First-principles data

Q: What does HSE12 give for the (111) surface of V (Im-3m) (16.2 Å film)?
A: The calculated band gap is 0.0 eV.
Experimentally, bulk V (Im-3m) has a band gap of 0 eV (a metal, no gap).

Q: What does PET-OMat-S (machine-learned potential) give for AsBi<sub>2</sub>S<sub>2</sub>(010) (C2/m, no. 12) (film thickness 8.1 Å)?
A: The surface energy is 0.4 J/m2.